Simulation summary

lanthanum(III) tungstate (space group C2/c) by DFT (r2SCAN) => modulus of rigidity 30 GPa, Young's modulus 78 GPa
tantalum digermanide (space group P6_222) by DFT-PBEsol => V/N 16 Å3/atom [measured: volume 15.79 Å³/atom (diffraction)]
Co10Al3B8 (space group Immm) by DFT (r2SCAN) => theoretical density 6.88 g/cm^3, energy relative to competing phases 33 meV/atom, cohesive energy per atom 5.43 eV atom⁻¹, DOS at the Fermi level 0.32 per eV per atom
HfSiO4 (space group I41/amd), temperature: 300 by DFT (r2SCAN) => maximum directional lattice thermal conductivity at 300 K from the Boltzmann transport equation with r2SCAN 22.19 W/m-K, mean κ_lat at 300 K with no phonon–isotope scattering (r2SCAN phonon BTE) 20.42 W/m-K, fractional four-phonon contribution to the inverse lifetime of heat-carrying phonons at 300 K from Boltzmann transport theory at the r2SCAN level 3.3 %, phonon mean free path at which the normalized cumulative κL reaches 0.5 (BTE with r2SCAN, T = 300 K) 88.2 nm, lattice thermal conductivity κa at 300 K from r2SCAN BTE calculations 19.33 W/m-K, phonon thermal conductivity along b at 300 K from r²SCAN Boltzmann transport calculations 19.33 W/m-K [measured: thermal conductivity 11 W/(m K) (polycrystal, 295 K)]
Ir2Al3 (space group I4/mmm) by vdW-DF-cx => V/N 14 Å3/atom
CuAu2O4 (space group I4_1/a) by r2SCAN+U => E_form -0.4 eV atom⁻¹
copper indium telluride (space group I-42d) by DFT (r2SCAN) => theoretical density 5.94 g/cm^3, energy relative to competing phases -31 meV/atom, cohesive energy per atom 3.07 eV atom⁻¹ [measured: density 6.1 g/cm³ (chalcopyrite), cohesive energy 2.78 eV per atom (heat of atomization)]
WMoO6 (space group Pc) by DFT (r2SCAN) => computed bandgap 2.2 eV
ZnGa2Al3 (space group P-3m1) by DFT-PBEsol => E_form 0.0 eV atom⁻¹
HoPt7Ge2(001) (space group I4/mmm) by DFT (r2SCAN) => γ_surf 1.4 J m-2
PtSnS (space group P2_13) by G0W0 with spin-orbit coupling => computed bandgap 1.1 eV
BiNi2O4 (space group Fd-3m) by DFT (r2SCAN) (remark: the magnetic order is undecided) => maximum atomic magnetic moment μ_max 1.50 μ_B, μ0M 0.43 T, abs((N_↑ − N_↓)/(N_↑ + N_↓)) at EF 21 %, energy gain of the FM state over the most stable alternative spin configuration 1 meV per magnetic atom